DFT results

r2SCAN predicts that W<sub>2</sub>MoMn<sub>3</sub>B<sub>4</sub> (#38) (remark: the magnetic order is undecided) has a net magnetization of 0.00 μ_B/atom.

r2SCAN+rVV10 predicts that rock salt calcium telluride has an atomic volume of 32.1 Å³ per atom. Measurements on CaTe (Fm-3m) find a volume of 31.93 Å³/atom (diffraction).

r2SCAN+U gives CaNi<sub>2</sub>Fe(PO<sub>4</sub>)<sub>3</sub> (#74) an atomic volume of 11.5 Å³ per atom.

the study of adsorption in HSE06 (starting from r2SCAN's structures) predicts that the (100) surface plane of Ca<sub>2</sub>Zr<sub>3</sub>O<sub>8</sub> (#12) (slab: large) has a DFT-HSE06 adsorption energy of atomic fluorine of 1.953 eV.